According to PBEsol, Pd6AlBi (P4/mmm) (-1% uniaxial strain along [001]) has an a of 3.982 Å, a length of lattice vector c of 7.807 Å, a crystallographic density D_x of 11.73 g/cm3, a mean nearest-neighbour (NN) spacing of 2.728 Å, a smallest first-neighbour distance of bismuth of 2.816 Å and a longest center-to-vertex distance in the Bi coordination polyhedron of 2.879 Å.
Measurements on BaTiO3 (Pm-3m) find a = 3.98 Å (E2_1 (perovskite type), listed as cubic, diffraction) and a density of 6.02 g/cm³ (cubic). At the PBE level, cubic BaTiO3 (Pm-3m) shows an a of 4.033 Å, a crystallographic density D_x of 5.902 g/cm3, a mean nearest-neighbour (NN) spacing of 2.184 Å, a smallest first-neighbour distance of barium of 2.852 Å and a longest center-to-vertex distance in the Ba coordination polyhedron of 2.852 Å.
In the lab, unstrained Cr2SrAs2 (I4/mmm) shows a = 3.918, c = 13.05 Å. At the PBE level, Cr2SrAs2 (I4/mmm, #139) (+3.6% uniaxial strain along [001]) shows an a of 3.878 Å, a length of lattice vector c of 13.58 Å, a crystallographic density D_x of 5.555 g/cm3, a mean nearest-neighbour (NN) spacing of 2.655 Å, a smallest first-neighbour distance of chromium of 2.496 Å and a longest center-to-vertex distance in the Cr coordination polyhedron of 2.742 Å.
At the PBE+U level, VTmSi2O7 (Cmme, #67) shows an a of 7.730 Å, a unit-cell parameter b of 13.31 Å and a length of lattice vector c of 4.600 Å.
At the PBE level, GaAl3S6 (R3) (+1.6% biaxial strain in the (0001) plane) shows an a of 6.204 Å, a length of lattice vector c of 16.39 Å, a crystallographic density D_x of 3.128 g/cm3, a mean nearest-neighbour (NN) spacing of 2.419 Å, a smallest first-neighbour distance of sulfur of 2.410 Å and a longest center-to-vertex distance in the S coordination polyhedron of 2.594 Å.
According to PBE+U, MoMn6Sr4O16 (I-43m, #217) has an a of 9.866 Å.
According to PBE+U, FeAg2F4 (P4122, #91) has an a of 7.159 Å and a length of lattice vector c of 8.574 Å.
According to rev-vdW-DF2, GeSc4Te7 (P-3m1, #164) has an a of 4.129 Å, a length of lattice vector c of 23.73 Å, a crystallographic density D_x of 5.432 g/cm3, a mean nearest-neighbour (NN) spacing of 2.887 Å, a smallest first-neighbour distance of tellurium of 2.836 Å and a longest center-to-vertex distance in the Te coordination polyhedron of 3.052 Å.
According to PBEsol, TiSiO4 (F-43m) (at 1.5 GPa) has an a of 7.875 Å, a crystallographic density D_x of 1.903 g/cm3, a mean nearest-neighbour (NN) spacing of 1.649 Å, a smallest first-neighbour distance of titanium of 1.790 Å, a longest center-to-vertex distance in the Ti coordination polyhedron of 1.790 Å and a relative volume variation of -1.253 %.
According to PBE, Fe13Co3 (P4/mmm) has an a of 5.703 Å, a length of lattice vector c of 5.693 Å, a crystallographic density D_x of 8.097 g/cm3, a mean nearest-neighbour (NN) spacing of 2.465 Å, a smallest first-neighbour distance of iron of 2.462 Å and a longest center-to-vertex distance in the Fe coordination polyhedron of 2.474 Å.
According to PBEsol, ordered CdS0.25Se0.5Te0.25 (P3m1, #156) has an a of 4.330 Å, a length of lattice vector c of 28.34 Å, a crystallographic density D_x of 5.538 g/cm3 and a mean nearest-neighbour (NN) spacing of 2.628 Å.
According to PBEsol, ordered Cs0.75Rb0.25 (Fm-3m, #225) (-1% biaxial strain in the (111) plane) has an a of 11.70 Å, a crystallographic density D_x of 2.010 g/cm3, a mean nearest-neighbour (NN) spacing of 5.048 Å, a smallest first-neighbour distance of cesium of 5.047 Å, a longest center-to-vertex distance in the Cs coordination polyhedron of 5.115 Å and a strain perpendicular to the (111) plane of 0.396 %.
According to PBEsol, Ta6O (C2/m, #12) (-3% biaxial strain in the (001) plane) has an a of 4.704 Å, a unit-cell parameter b of 9.303 Å, a length of lattice vector c of 4.996 Å, a crystallographic density D_x of 16.82 g/cm3, a mean nearest-neighbour (NN) spacing of 2.146 Å and a smallest first-neighbour distance of tantalum of 2.052 Å.
At the PBE level, GaIn2Sb3 (I-4m2, #119) shows an a of 4.589 Å, a length of lattice vector c of 19.55 Å, a crystallographic density D_x of 5.362 g/cm3 and a mean nearest-neighbour (NN) spacing of 2.794 Å.
Measurements on Fe2Ti (P63/mmc) find a = 4.787, c = 7.815 Å (MgZn2 type, X-ray diffraction). At the PBE level, C14 Laves phase Fe2Ti shows an a of 4.784 Å, a length of lattice vector c of 7.776 Å, a crystallographic density D_x of 6.877 g/cm3 and a mean nearest-neighbour (NN) spacing of 2.505 Å.
At the PBE level, Al8P7As (Pmm2) shows an a of 3.914 Å, a unit-cell parameter b of 7.830 Å, a length of lattice vector c of 11.05 Å, a crystallographic density D_x of 2.488 g/cm3, a mean nearest-neighbour (NN) spacing of 2.388 Å and a smallest first-neighbour distance of phosphorus of 2.381 Å.
At the PBEsol level, Na6S5O (P31m) shows an a of 7.431 Å, a length of lattice vector c of 5.209 Å, a crystallographic density D_x of 2.095 g/cm3, a mean nearest-neighbour (NN) spacing of 2.267 Å, a smallest first-neighbour distance of oxygen of 1.714 Å and a longest center-to-vertex distance in the O coordination polyhedron of 1.714 Å.
At the PBE level, Sn2InAg5 (Pmm2, #25) (+2.4% biaxial strain in the (010) plane) shows an a of 4.990 Å, a unit-cell parameter b of 6.193 Å, a length of lattice vector c of 5.442 Å, a crystallographic density D_x of 8.803 g/cm3, a mean nearest-neighbour (NN) spacing of 3.003 Å and a smallest first-neighbour distance of indium of 2.999 Å.
According to r2SCAN, TaWRu3Co3 (P4mm) (-1.5% biaxial strain in the (001) plane) has an a of 3.686 Å, a length of lattice vector c of 7.546 Å, a crystallographic density D_x of 13.69 g/cm3, a mean nearest-neighbour (NN) spacing of 2.576 Å, a smallest first-neighbour distance of tungsten of 2.599 Å and a longest center-to-vertex distance in the W coordination polyhedron of 2.696 Å.
At the PBE level, LiHNb2O6 (R3, #146) shows an a of 4.900 Å, a length of lattice vector c of 14.40 Å, a crystallographic density D_x of 4.822 g/cm3 and a mean nearest-neighbour (NN) spacing of 1.748 Å.
According to PBE+U, VCrBa2O6 (Fm-3m, #225) has an a of 7.978 Å.
At the PBE level, TiZnCO (R3m, #160) (+1% biaxial strain in the (10-10) plane) shows an a of 3.403 Å, a length of lattice vector c of 15.39 Å, a crystallographic density D_x of 4.517 g/cm3, a mean nearest-neighbour (NN) spacing of 1.928 Å, a smallest first-neighbour distance of oxygen of 2.019 Å and a longest center-to-vertex distance in the O coordination polyhedron of 2.028 Å.
Experimentally, unstrained SrSi2 (P4132) has a = 6.536 Å (single crystal, 295 K, single-crystal X-ray diffraction). Experimentally, unstrained SrSi2 (cubic, P4332) has a density of 3.35 g/cm³. According to r2SCAN, SrSi2 (P4132, #213) (-4.5% biaxial strain in the (111) plane) has an a of 6.401 Å, a crystallographic density D_x of 3.654 g/cm3, a mean nearest-neighbour (NN) spacing of 2.590 Å, a smallest first-neighbour distance of strontium of 3.110 Å, a longest center-to-vertex distance in the Sr coordination polyhedron of 3.457 Å and a strain perpendicular to the (111) plane of 2.509 %.
In experiments on LiAlO2 (R-3m), a = 2.8, c = 14.216 Å (powder, X-ray diffraction) and the density is 3.4 g/cm³ (α, theoretical density). At the PBEsol level, alpha-LiAlO2 (R-3m) shows an a of 2.802 Å, a length of lattice vector c of 14.19 Å, a crystallographic density D_x of 3.403 g/cm3 and a mean nearest-neighbour (NN) spacing of 1.961 Å.
According to PBEsol, ordered InGa0.5Al0.5O3 (Cm, #8) (+1% biaxial strain in the (001) plane) has an a of 12.26 Å, a unit-cell parameter b of 3.158 Å, a length of lattice vector c of 6.355 Å, a crystallographic density D_x of 5.951 g/cm3, a mean nearest-neighbour (NN) spacing of 1.942 Å and a smallest first-neighbour distance of indium of 2.001 Å.
According to PBEsol, Al5GaAs6 (Pmm2, #25) has an a of 4.019 Å, a unit-cell parameter b of 12.06 Å, a length of lattice vector c of 5.668 Å, a crystallographic density D_x of 3.955 g/cm3 and a mean nearest-neighbour (NN) spacing of 2.458 Å.
Measurements on unstrained RuO2 (tetragonal, P42/mnm) find a = 4.51, c = 3.11 Å and a density of 6970 kg/m³ (298 K). According to PBEsol, rutile RuO2 (+1% uniaxial strain along [001]) has an a of 4.450 Å, a length of lattice vector c of 3.123 Å, a crystallographic density D_x of 7.147 g/cm3, a mean nearest-neighbour (NN) spacing of 1.932 Å, a smallest first-neighbour distance of oxygen of 1.932 Å and a longest center-to-vertex distance in the O coordination polyhedron of 1.978 Å.
According to PBE+U, Al8Cd2Ir2Gd (Cmcm, #63) has an a of 9.384 Å, a unit-cell parameter b of 10.37 Å and a length of lattice vector c of 9.196 Å.
Measurements on unstrained FeSb2 (seinajokite, marcasite type, Pnnm) find a density of 8.27 g/cm³. According to PBEsol, FeSb2 (I4/mcm) (-1% uniaxial strain along [001]) has an a of 6.299 Å, a length of lattice vector c of 5.609 Å, a crystallographic density D_x of 8.936 g/cm3, a mean nearest-neighbour (NN) spacing of 2.738 Å, a smallest first-neighbour distance of antimony of 2.738 Å and a longest center-to-vertex distance in the Sb coordination polyhedron of 3.491 Å.
According to PBE, ordered Si1.5Ge1.5N4 (Pm, #6) (+1.2% biaxial strain in the (001) plane) has an a of 7.962 Å, a unit-cell parameter b of 3.050 Å, a length of lattice vector c of 7.869 Å, a crystallographic density D_x of 4.167 g/cm3, a mean nearest-neighbour (NN) spacing of 1.778 Å and a smallest first-neighbour distance of silicon of 1.736 Å.
According to PBE, MoReO5 (Cc, #9) has an a of 12.76 Å, a unit-cell parameter b of 4.867 Å, a length of lattice vector c of 5.458 Å, a crystallographic density D_x of 7.238 g/cm3, a mean nearest-neighbour (NN) spacing of 1.894 Å and a ∠(a, c) of the conventional cell of 101.4 degrees.
When unstrained Tl2As2SnS6 (P-3) is measured, a = 6.68, c = 7.164 Å. When unstrained Tl2As2SnS6 (erniggliite, P-3) is measured, the density is 5.24 g/cm³ (X-ray density). According to PBE, erniggliite (Tl2As2SnS6) (+1% uniaxial strain along [0001]) has an a of 6.759 Å, a length of lattice vector c of 7.569 Å, a crystallographic density D_x of 4.823 g/cm3, a mean nearest-neighbour (NN) spacing of 2.479 Å, a smallest first-neighbour distance of thallium of 3.211 Å and a longest center-to-vertex distance in the Tl coordination polyhedron of 3.630 Å.